According to PBE, iron replacing manganese in manganese disulphide (MnS<sub>2</sub>) in Pa-3, no. 205 (dopant: Fe, 25%) has a lattice parameter a of 5.493 Å, a mean distance between the dopant and its 6 nearest neighbours of 2.272 Å and a ΔV<sub>atom</sub>/V<sub>atom</sub> of -1.409 %.

According to PBEsol, gallium replacing iron in alpha′-CoFe (on 1 of 16 sublattice sites) has a lattice parameter a of 2.804 Å, a mean distance between the dopant and its 8 nearest neighbours of 2.457 Å and a ΔV<sub>atom</sub>/V<sub>atom</sub> of 0.296 %.

According to PBEsol, boron replacing carbon (site 1 of 2) in Si<sub>2</sub>CGe in P3m1, no. 156 (on 1 of 8 sublattice sites) has a lattice parameter a of 3.436 Å, a unit-cell edge length c of 11.86 Å, a mean distance between the dopant and its 4 nearest neighbours of 2.043 Å and a ΔV<sub>atom</sub>/V<sub>atom</sub> of 0.735 %.

At the r²SCAN level, ordered In<sub>0.5</sub>Ga<sub>0.5</sub>Te in R-3m, no. 166 shows a lattice parameter a of 4.315 Å and a unit-cell edge length c of 20.72 Å.

According to PBEsol, B substituting for C (next to 5 Al) in Al4Hf2C5 in C2/m (1 in 15) has a lattice parameter a of 5.748 Å, a unit-cell parameter b of 3.318 Å, a unit-cell edge length c of 13.81 Å, a mean distance between the dopant and its 5 nearest neighbours of 2.075 Å and a ΔV<sub>atom</sub>/V<sub>atom</sub> of 1.348 %.

At the PBE level, Li substituting for Mg (site 1 of 3) in Mg7Ti in P-6m2 (1 in 21) shows a lattice parameter a of 6.358 Å, a unit-cell edge length c of 5.010 Å, a mean distance between the dopant and its 12 nearest neighbours of 3.126 Å and a ΔV<sub>atom</sub>/V<sub>atom</sub> of -0.505 %.

At the PBEsol level, C substituting for N (next to 1 Ge and 3 Si) in GeSi2N4 in Imma (12.5% C) shows a lattice parameter a of 5.612 Å, a unit-cell parameter b of 5.682 Å, a unit-cell edge length c of 7.933 Å, a mean distance between the dopant and its 4 nearest neighbours of 1.940 Å and a ΔV<sub>atom</sub>/V<sub>atom</sub> of 2.104 %.

At the r²SCAN level, elemental sodium (Na) in Fm-3m, no. 225 shows a lattice parameter a of 5.324 Å, a volumetric mass density of 1.012 g/cc, a mean nearest-neighbor separation of 3.764 Å and an average distance between Na and its 12 nearest neighbours of 3.764 Å. Experimentally, Na (Fm-3m) has a = 5.339 Å (fcc, 78 K, induced by plastic deformation at -253 C). Experimentally, Na (Im-3m) has a density of 0.971 g/cm³ (at STP).

According to PBEsol, WC-type niobium(III) nitride has a lattice parameter a of 2.934 Å, a unit-cell edge length c of 2.856 Å, a volumetric mass density of 8.340 g/cc, a mean nearest-neighbor separation of 2.215 Å and a min. internuclear distance of 2.215 Å. When NbN (P-6m2) is measured, a = 2.95, c = 2.772 Å (WC type, N-deficient, NbN0.80-NbN0.90). When NbN (B1 (NaCl), Fm-3m) is measured, the density is 8.43 g/cm³.

At the r²SCAN level, HfZrTi2O8 in Cm shows a lattice parameter a of 12.68 Å, a unit-cell parameter b of 3.862 Å, a unit-cell edge length c of 6.795 Å and a conventional unit cell angle β of 106.7 °.

According to rev-vdW-DF2, I substituting for S (3-fold site) in Sb2S3 in R-3m (1 in 21) has a lattice parameter a of 3.985 Å.

At the PBEsol level, a (0001) surface slab of elemental iron (Fe) (roughly 10 angstroms thick) (remark: doubtful) shows a lattice parameter a of 2.427 Å, a mean nearest-neighbor separation of 2.336 Å and a thickness excluding van der Waals radii of 7.579 Å.

According to PBE, Ti<sub>6</sub>CN<sub>5</sub> in P2/m, no. 10 has a lattice parameter a of 4.259 Å, a unit-cell parameter b of 4.259 Å and a unit-cell edge length c of 6.737 Å.

According to PBEsol, titanium(IV) oxide (TiO<sub>2</sub>) in Imma, no. 74 (at a (100) biaxial strain of +3%) has a lattice parameter a of 3.675 Å, a unit-cell parameter b of 3.886 Å and a unit-cell edge length c of 9.839 Å.

According to PBE, GaAl2H9 in P-3m1 has a lattice parameter a of 4.899 Å, a unit-cell edge length c of 6.001 Å, a volumetric mass density of 1.767 g/cc, a mean nearest-neighbor separation of 1.725 Å and an average distance between Al and its 6 nearest neighbours of 1.723 Å.

At the PBEsol level, O3-NaRhO<sub>2</sub> (at a (0001) biaxial strain of +0.75%) shows a lattice parameter a of 3.145 Å and a unit-cell edge length c of 15.13 Å. In experiments on unstrained NaRhO2 (R-3m), a = 3.097, c = 15.527 Å (diffraction).

At the PBEsol level, zinc replacing lithium in lithium metaaluminate (LiAlO<sub>2</sub>) in P4<sub>1</sub>2<sub>1</sub>2, no. 92 (on 1 of 8 sublattice sites) shows a lattice parameter a of 5.229 Å, a unit-cell edge length c of 6.311 Å, a mean distance between the dopant and its 4 nearest neighbours of 2.079 Å and a ΔV<sub>atom</sub>/V<sub>atom</sub> of 2.895 %.

According to PBEsol, chlorine replacing iodine in Ba<sub>2</sub>AgO<sub>6</sub>I in Fm-3m, no. 225 (on 1 of 4 sublattice sites) has a lattice parameter a of 8.336 Å, a mean distance between the dopant and its 6 nearest neighbours of 1.754 Å and a ΔV<sub>atom</sub>/V<sub>atom</sub> of -2.845 %.

At the rev-vdW-DF2 level, WTaTe4 in P-6m2 shows a lattice parameter a of 3.603 Å and a unit-cell edge length c of 13.98 Å.

At the r²SCAN level, ordered WGe<sub>0.25</sub>Si<sub>1.75</sub> in Amm2, no. 38 shows a lattice parameter a of 9.127 Å, a unit-cell parameter b of 4.564 Å and a unit-cell edge length c of 7.847 Å.

According to rVV10, germanium on the silicon site in MgSiTe3 in R3m, No. 160 (site fraction 1/7) has a lattice parameter a of 4.000 Å, a unit-cell edge length c of 31.00 Å, a mean distance between the dopant and its 6 nearest neighbours of 2.954 Å and a ΔV<sub>atom</sub>/V<sub>atom</sub> of 0.529 %.

According to PBEsol, ScSi<sub>2</sub>NbTe<sub>8</sub> in Cm, no. 8 has a lattice parameter a of 15.79 Å, a unit-cell parameter b of 3.812 Å and a unit-cell edge length c of 10.71 Å.

According to PBE, Hf substituting for Zr in ZrTiSi4 in F222 (16.7% Hf) has a lattice parameter a of 4.961 Å, a unit-cell parameter b of 8.494 Å, a unit-cell edge length c of 8.799 Å, a mean distance between the dopant and its 10 nearest neighbours of 2.762 Å and a ΔV<sub>atom</sub>/V<sub>atom</sub> of -0.323 %.

According to PBEsol, indium replacing zinc in zinc-blende ZnSe in F-43m, no. 216 (on 1 of 16 sublattice sites) has a lattice parameter a of 5.690 Å, a mean distance between the dopant and its 4 nearest neighbours of 2.698 Å and a ΔV<sub>atom</sub>/V<sub>atom</sub> of 2.833 %.

At the PBEsol level, Sn substituting for Bi in SrMg2Bi2 in P-3m1 (8.33% Sn) shows a lattice parameter a of 4.786 Å, a unit-cell edge length c of 7.874 Å, a mean distance between the dopant and its 4 nearest neighbours of 2.866 Å and a ΔV<sub>atom</sub>/V<sub>atom</sub> of -0.429 %.

At the PBEsol level, ordered Na<sub>0.5</sub>Li<sub>0.5</sub>AlSe<sub>2</sub> in C222<sub>1</sub>, no. 20 shows a lattice parameter a of 9.136 Å, a unit-cell parameter b of 9.609 Å, a unit-cell edge length c of 9.165 Å, a volumetric mass density of 3.300 g/cc, a mean nearest-neighbor separation of 2.452 Å and a min. internuclear distance of 2.362 Å.

At the PBEsol level, disodium sulfide (Na<sub>2</sub>S) in Pnma, no. 62 shows a lattice parameter a of 7.073 Å, a unit-cell parameter b of 4.277 Å, a unit-cell edge length c of 8.335 Å, a volumetric mass density of 2.056 g/cc, a mean nearest-neighbor separation of 2.770 Å and a min. internuclear distance of 2.725 Å. Experiment gives Na2S (Fm-3m) a density of 1.856 g/cm³ (293 K).

According to r²SCAN, tin replacing indium in ordered LiInSe<sub>0.5</sub>S<sub>1.5</sub> in C2, no. 5 (dopant: Sn, 25%) has a lattice parameter a of 12.91 Å, a unit-cell parameter b of 5.734 Å, a unit-cell edge length c of 5.823 Å, a mean distance between the dopant and its 4 nearest neighbours of 2.618 Å and a ΔV<sub>atom</sub>/V<sub>atom</sub> of 1.655 %.

According to r2SCAN+D3(BJ), arsenic replacing tellurium (site 2 of 4) in 1T'-molybdenum(IV) telluride (dopant: As, 6.25%) has a lattice parameter a of 6.336 Å, a unit-cell parameter b of 3.495 Å, a unit-cell edge length c of 13.74 Å, a mean distance between the dopant and its 3 nearest neighbours of 2.566 Å and a ΔV<sub>atom</sub>/V<sub>atom</sub> of -1.342 %.

At the PBE level, germanium replacing aluminum (next to 3 As and 1 Sb) in Al<sub>3</sub>As<sub>2</sub>Sb in Cm, no. 8 (on 1 of 15 sublattice sites) shows a lattice parameter a of 7.242 Å, a unit-cell parameter b of 12.53 Å, a unit-cell edge length c of 4.196 Å, a mean distance between the dopant and its 4 nearest neighbours of 2.634 Å and a ΔV<sub>atom</sub>/V<sub>atom</sub> of 0.885 %.

According to r²SCAN, Bi<sub>13</sub>O<sub>20</sub> in I23, no. 197 has a lattice parameter a of 10.32 Å. In the lab, it shows a = 10.25 Å (diffraction).

At the PBEsol level, C49 titanium disilicide in Cmcm, no. 63 shows a lattice parameter a of 3.517 Å, a unit-cell parameter b of 13.35 Å, a unit-cell edge length c of 3.556 Å, a volumetric mass density of 4.139 g/cc, a mean nearest-neighbor separation of 2.486 Å and a min. internuclear distance of 2.393 Å. When TiSi2 (Cmcm) is measured, the density is 3.85 g/cm³ (C49, X-ray). When TiSi2 (Cmcm) is measured, a = 3.55, b = 13.49, c = 3.55 Å (film, X-ray diffraction, on the paper's own axes).